formula, symmetry, system, experimental value, functional, remark, result
CdSnSTe, P4/mmm, -, -, DFT (r2SCAN), -, average DOS within approximately ±0.2 eV of the Fermi level 0.156 states/eV per atom; ⟨vF⟩ 7.352 10⁵ m/s
Mn3TaZr2, P4/mmm, +1.6% uniaxial deformation along [001], -, DFT (LDA), -, average DOS within approximately ±0.2 eV of the Fermi level 0.975 states/eV per atom; max. atomic spin moment ms 0.000 μB
Pd5NiSi3, I-4m2, "uniaxial [100] strain of -1.5%, laterally clamped", -, hybrid DFT (HSE06), -, average DOS within approximately ±0.2 eV of the Fermi level 0.348 states/eV per atom; energy difference ΔE with respect to the unstrained lattice 2.688 meV atom⁻¹; uniaxial stress σ (positive in tension) -3.965 GPa
SnAgMn2Te4, I-42m, fixed Mn2AgSnSe4 cell, -, DFT (PBEsol), -, average DOS within approximately ±0.2 eV of the Fermi level 0.368 states/eV per atom; max. atomic spin moment ms 3.278 μB
ordered Mg0.5Zn0.5TiPt2, R-3m, -, -, MS-PBEl, -, average DOS within approximately ±0.2 eV of the Fermi level 0.632 states/eV per atom
ordered SnAs0.75P0.25, Pm-3m, -, -, rev-vdW-DF2, doubtful, average DOS within approximately ±0.2 eV of the Fermi level 0.294 states/eV per atom
CuPt2Co, P4/mmm, -, -, DFT (PBEsol), -, average DOS within approximately ±0.2 eV of the Fermi level 0.743 states/eV per atom; ⟨vF⟩ 4.268 10⁵ m/s; spin polarization near the Fermi level -41.85 %; Hill-averaged shear modulus GH 102.9 GPa; E_Hill 269.9 GPa; C11 425.8 GPa
Cu3Pt, Pmm2, -, -, OFR2, -, average DOS within approximately ±0.2 eV of the Fermi level 0.362 states/eV per atom
AlFeGe, I4mm, -, -, hybrid DFT (HSE06), -, average DOS within approximately ±0.2 eV of the Fermi level 0.139 states/eV per atom; spin polarization near the Fermi level 94.79 %; Hill-averaged shear modulus GH 86.40 GPa; E_Hill 215.0 GPa; max. atomic spin moment ms 1.579 μB; energy per atom referenced to the P4/nmm structure -43.33 meV atom⁻¹
SrZn3Ga, I4mm, +1.5% biaxial strain in the (110) plane, -, WC, -, average DOS within approximately ±0.2 eV of the Fermi level 0.437 states/eV per atom; energy difference ΔE with respect to the unstrained lattice 3.351 meV atom⁻¹; half-trace of the in-plane stress tensor (compression negative) 1.749 GPa
Au3Pd4Cr, I4/mmm, -, -, DFT (PBEsol), -, average DOS within approximately ±0.2 eV of the Fermi level 0.733 states/eV per atom; spin polarization near the Fermi level 58.75 %; max. atomic spin moment ms 3.017 μB; magnetocrystalline anisotropy per atom (positive favours an easy axis over an easy plane) -0.126 meV atom⁻¹; magneto-crystalline anisotropy energy (MAE) per volume (positive values favour an easy axis) -1.323 MJ/m³; orbital magnetic moment μL of the most magnetic species 0.006 μB
Y3IrO, R-3c, -, -, DFT (PBEsol), -, average DOS within approximately ±0.2 eV of the Fermi level 0.811 states/eV per atom
Al4Mo, I4/m, -, -, DFT (LDA), -, average DOS within approximately ±0.2 eV of the Fermi level 0.511 states/eV per atom
ScRh4Al3, Pmmm, on the lattice of ScRh4Ga3, -, SCAN, -, average DOS within approximately ±0.2 eV of the Fermi level 0.275 states/eV per atom
In2HgPt3, P4/mmm, -, -, DFT (PBEsol), -, average DOS within approximately ±0.2 eV of the Fermi level 0.461 states/eV per atom
TiSrH4, R-3m, under 6 GPa pressure, -, hybrid DFT (HSE06), -, average DOS within approximately ±0.2 eV of the Fermi level 0.176 states/eV per atom
Cu4Fe3, R3, -, -, HSE12, "doubtful: the cells may be in different spin or electronic states, so their differences needn't come from the stated change", average DOS within approximately ±0.2 eV of the Fermi level 0.248 states/eV per atom; spin polarization near the Fermi level -19.45 %; max. atomic spin moment ms 3.234 μB
CsCl-type AlFe, -, -1% uniaxial deformation along [110], unstrained AlFe (Pm-3m): ordered moment 0 μB (for Fe), HISS, "doubtful: the cells may be in different spin or electronic states, so their differences needn't come from the stated change", average DOS within approximately ±0.2 eV of the Fermi level 0.120 states/eV per atom; spin polarization near the Fermi level -7.26 %; max. atomic spin moment ms 0.940 μB
BaPt2P, I41/amd, +3% biaxial strain in the (110) plane, -, DFT (LDA), -, average DOS within approximately ±0.2 eV of the Fermi level 0.319 states/eV per atom; energy difference ΔE with respect to the unstrained lattice 17.61 meV atom⁻¹; half-trace of the in-plane stress tensor (compression negative) 3.757 GPa
InPt5Ge, P4/mmm, "biaxial ε∥ = -0.75%, (001) plane", -, r2SCAN-L, -, average DOS within approximately ±0.2 eV of the Fermi level 0.425 states/eV per atom
Al2PtTi, P4/mmm, -, -, r2SCAN+rVV10, -, average DOS within approximately ±0.2 eV of the Fermi level 0.337 states/eV per atom; ⟨vF⟩ 4.411 10⁵ m/s
GaRh2Sc, Cmcm, -, -, hybrid DFT (HSE06), -, average DOS within approximately ±0.2 eV of the Fermi level 0.371 states/eV per atom
Zr2SnB, R-3m, -, -, DFT (PBEsol), -, average DOS within approximately ±0.2 eV of the Fermi level 0.308 states/eV per atom
PbIr, P6_3/mmc, -, -, TM, -, average DOS within approximately ±0.2 eV of the Fermi level 0.463 states/eV per atom; ⟨vF⟩ 6.507 10⁵ m/s
MgCoV2, F-43m, -, -, DFT (LDA), -, average DOS within approximately ±0.2 eV of the Fermi level 0.779 states/eV per atom; ⟨vF⟩ 1.735 10⁵ m/s; spin polarization near the Fermi level -22.97 %; max. atomic spin moment ms 1.613 μB
B2AsN, R3m, -, -, DFT (r2SCAN), -, average DOS within approximately ±0.2 eV of the Fermi level 0.036 states/eV per atom
Sr2CuO2Cl2, I4/mmm, -, -, DFT (PBEsol), -, average DOS within approximately ±0.2 eV of the Fermi level 0.124 states/eV per atom
HgZn3Ca3, Imm2, -, -, SOGGA11, -, average DOS within approximately ±0.2 eV of the Fermi level 0.731 states/eV per atom
Ga2ZnIr2Co2Ru, P4mm, -, -, r2SCAN+SOC, -, average DOS within approximately ±0.2 eV of the Fermi level 0.364 states/eV per atom; max. atomic spin moment ms 1.679 μB; max. abs. orbital moment on a single atom 0.045 μB
Y3Tl, Pm-3m, +1.5% biaxial strain in the (111) plane, -, TPSS, -, average DOS within approximately ±0.2 eV of the Fermi level 1.514 states/eV per atom; ⟨vF⟩ 2.226 10⁵ m/s; energy difference ΔE with respect to the unstrained lattice 3.887 meV atom⁻¹; half-trace of the in-plane stress tensor (compression negative) 1.419 GPa
IrSn4, Ccce, -, -, DFT (r2SCAN), -, average DOS within approximately ±0.2 eV of the Fermi level 0.358 states/eV per atom
Cu4CoZr, F-43m, -, -, DFT (r2SCAN), -, average DOS within approximately ±0.2 eV of the Fermi level 0.594 states/eV per atom; spin polarization near the Fermi level -27.51 %; max. atomic spin moment ms 1.790 μB